Calculated properties

Formula, Space group, System, Theory, Remark, Result, lab value
Bi2Te3 (bismuth telluride), R-3m, -, GFN1-xTB (tight binding), -, atomic volume 30.2 Å³/atom, volume 33.95 Å³/atom (diffraction)
PCl3, P63, -, DFT-LDA, -, C33 28.68 GPa; C44 16.42 GPa; Poisson's ratio (Voigt–Reuss–Hill average) 0.323, -
wurtzite CuCl, P63mc, -, DFT (PBE), -, lowest zone-centre optic mode frequency (negative when imaginary) 28.83 1/cm, -
Pa3Sb4 (protactinium antimonide), I-43d, uniaxial [110] strain of -0.5%, MACE-MPA-0 (machine-learned potential), -, atomic volume 26.9 Å³/atom, -
Cs2AgCr3F12 (cesium silver chromium fluoride), R-3m, -, PBE+U, -, net magnetic moment μ 0.50 μ_B/atom, -
Hg4SSeTe2, Amm2, -, r2SCAN meta-GGA, doubtful: it includes the strain energy of another functional's geometry, heat of formation -0.18 eV atom⁻¹, -
W3GeSi5, Imm2, -0.8% biaxial strain in the (001) plane, DFT (PBE), doubtful, density of states within about 0.2 eV of the Fermi energy 0.115 states/eV per atom, -
paraelectric LiTaO3, -, ε_biax = +3% in the (0001) plane, r2SCAN meta-GGA, -, ε_⊥ (normal to the (0001) plane) -2.057 %, -
Zr4WC5 (zirconium tungsten carbide), R-3m, "+2% biaxial strain in (0001), no Poisson relaxation", LDA (VWN), -, density of states within about 0.2 eV of the Fermi energy 0.250 states/eV per atom, -
TaNb3As2P2, Cm, -, MACE-MPA-0 (machine-learned potential), -, heat of formation -0.78 eV atom⁻¹, -
TaCrN2 (tantalum chromium nitride), P3m1, -, DFT (PBE), -, net magnetic moment μ 0.34 μ_B/atom, -
Mn2HF, P-4m2, -, DFT (PBE), -, density of states within about 0.2 eV of the Fermi energy 0.299 states/eV per atom; average Fermi velocity 3.745 10⁵ m/s; DOS spin polarization near E_F -35.08 %, -
ZnGeAs2, R3m, sheared by +3.6% between the [1-100] and [0001] axes, DFT (PBEsol), "doubtful: the k-mesh, or the interpolation on it, may be too coarse", density of states within about 0.2 eV of the Fermi energy 0.159 states/eV per atom; average Fermi velocity 4.817 10⁵ m/s, -
tetragonal Cu2S, -, uniaxial [110] strain of -0.5%, PET-OMat-S (machine-learned potential), -, lowest zone-centre optic mode frequency (negative when imaginary) 47.18 1/cm, -
TlPb2 intermetallic, P6/mmm, -, DFT-LDA, -, density of states within about 0.2 eV of the Fermi energy 0.545 states/eV per atom, -
MnCoB (manganese cobalt boride), Fmmm, -, revPBE, -, density of states within about 0.2 eV of the Fermi energy 0.800 states/eV per atom; DOS spin polarization near E_F 3.16 %; largest atomic spin magnetic moment 1.307 μB, -